Simulation summary

Calculations on MnNiHo₂O₆ double perovskite with Boltzmann equation in r2SCAN+U (remark: without scattering by spins) yield a lattice thermal conductivity anisotropy κ_max/κ_min at 300 K (r2SCAN+U, BTE) of 1.11, a minimum over directions of the lattice thermal conductivity κl at 300 K from Boltzmann transport using r2SCAN with a Hubbard U correction of 6.75 W m-1 K-1 and an average lattice thermal conductivity at 300 K (r2SCAN+U) of 7.13 W m-1 K-1.
Calculations on iron cobaltite [#74] with Boltzmann equation in r2SCAN+U (remark: without scattering by spins) yield a lattice thermal conductivity anisotropy κ_max/κ_min at 300 K (r2SCAN+U, BTE) of 1.05, a minimum over directions of the lattice thermal conductivity κl at 300 K from Boltzmann transport using r2SCAN with a Hubbard U correction of 31.10 W m-1 K-1 and an average lattice thermal conductivity at 300 K (r2SCAN+U) of 31.71 W m-1 K-1.
With Boltzmann equation in r2SCAN+U, we obtain for VPtO₃ [#2] (remark: without scattering by spins) a lattice thermal conductivity anisotropy κ_max/κ_min at 300 K (r2SCAN+U, BTE) of 2.47, a minimum over directions of the lattice thermal conductivity κl at 300 K from Boltzmann transport using r2SCAN with a Hubbard U correction of 4.63 W m-1 K-1 and a directionally averaged κL at 300 K (BTE, r2SCAN+U) of 8.61 W m-1 K-1.
With Boltzmann equation in r2SCAN+U, we obtain for MnNiAg₂O₄ [#10] (remark: without scattering by spins) a lattice thermal conductivity anisotropy κ_max/κ_min at 300 K (r2SCAN+U, BTE) of 1.66, a minimum over directions of the lattice thermal conductivity κl at 300 K from Boltzmann transport using r2SCAN with a Hubbard U correction of 16.41 W m-1 K-1 and an average lattice thermal conductivity at 300 K (r2SCAN+U) of 22.8 W m-1 K-1.
With Boltzmann equation in r2SCAN+U, we obtain for PdFeNi₂O₆ [#146] (remark: without scattering by electrons or spins; metallic, and in good metals electrons carry most of the heat; the lattice part leaves out scattering by electrons, so may be too high) a lattice thermal conductivity anisotropy κ_max/κ_min at 300 K (r2SCAN+U, BTE) of 1.01, a minimum over directions of the lattice thermal conductivity κl at 300 K from Boltzmann transport using r2SCAN with a Hubbard U correction of 15.10 W m-1 K-1 and an average lattice thermal conductivity at 300 K (r2SCAN+U) of 15.14 W m-1 K-1.
Calculations on Cu2CdO4 [I41/a] with Boltzmann equation in r2SCAN+U yield a lattice thermal conductivity anisotropy κ_max/κ_min at 300 K (r2SCAN+U, BTE) of 1.26, a minimum over directions of the lattice thermal conductivity κl at 300 K from Boltzmann transport using r2SCAN with a Hubbard U correction of 8.50 W m-1 K-1, a r2SCAN+U average phonon linewidth-to-frequency ratio at 300 K of 1.5 % and a directionally averaged κL at 300 K (BTE, r2SCAN+U) of 9.24 W m-1 K-1.
Calculations on CuFeGaO4 [Imma] with Boltzmann equation in r2SCAN+U (remark: without scattering by spins) yield a lattice thermal conductivity anisotropy κ_max/κ_min at 300 K (r2SCAN+U, BTE) of 1.36, a minimum over directions of the lattice thermal conductivity κl at 300 K from Boltzmann transport using r2SCAN with a Hubbard U correction of 5.46 W m-1 K-1 and an average lattice thermal conductivity at 300 K (r2SCAN+U) of 6.27 W m-1 K-1.
Calculations on NiVO3 [P-1] with Boltzmann equation in r2SCAN+U (remark: without scattering by spins) yield a lattice thermal conductivity anisotropy κ_max/κ_min at 300 K (r2SCAN+U, BTE) of 1.20, a minimum over directions of the lattice thermal conductivity κl at 300 K from Boltzmann transport using r2SCAN with a Hubbard U correction of 11.18 W m-1 K-1 and an average lattice thermal conductivity at 300 K (r2SCAN+U) of 12.38 W m-1 K-1.
With Boltzmann equation in r2SCAN+U, we obtain for Cu4O3 [I41/amd] (remark: without scattering by spins) a lattice thermal conductivity anisotropy κ_max/κ_min at 300 K (r2SCAN+U, BTE) of 1.36, a minimum over directions of the lattice thermal conductivity κl at 300 K from Boltzmann transport using r2SCAN with a Hubbard U correction of 12.51 W m-1 K-1 and an average lattice thermal conductivity at 300 K (r2SCAN+U) of 15.49 W m-1 K-1.
With Boltzmann equation in r2SCAN+U, we obtain for CoP2O6 [C2/c] (remark: without scattering by spins) a lattice thermal conductivity anisotropy κ_max/κ_min at 300 K (r2SCAN+U, BTE) of 1.37, a lattice thermal conductivity along the least conductive direction at 300 K (r2SCAN+U) of 1.36 W m-1 K-1 and a directionally averaged κL at 300 K (BTE, r2SCAN+U) of 1.58 W m-1 K-1.
Calculations on fayalite (iron orthosilicate) with Boltzmann equation in r2SCAN+U (remark: without scattering by spins) yield a lattice thermal conductivity anisotropy κ_max/κ_min at 300 K (r2SCAN+U, BTE) of 2.25, a minimum over directions of the lattice thermal conductivity κl at 300 K from Boltzmann transport using r2SCAN with a Hubbard U correction of 2.29 W m-1 K-1, a directionally averaged κL at 300 K (BTE, r2SCAN+U) of 4.07 W m-1 K-1 and an average lattice thermal conductivity at 300 K for a grain size of 50 nm (r2SCAN+U) of 2.9 W m-1 K-1. Experiment gives Fe2SiO4 (Pnma) a thermal conductivity of 3 W/(m K) (polycrystal, 94% dense, 295 K, quoted from Takeda et al.).
Calculations on SrV₂As₂O₈F₂ [#1] with Boltzmann equation in r2SCAN+U (remark: without scattering by spins) yield a lattice thermal conductivity anisotropy κ_max/κ_min at 300 K (r2SCAN+U, BTE) of 1.57, a minimum over directions of the lattice thermal conductivity κl at 300 K from Boltzmann transport using r2SCAN with a Hubbard U correction of 2.48 W m-1 K-1 and an average lattice thermal conductivity at 300 K (r2SCAN+U) of 3.25 W m-1 K-1.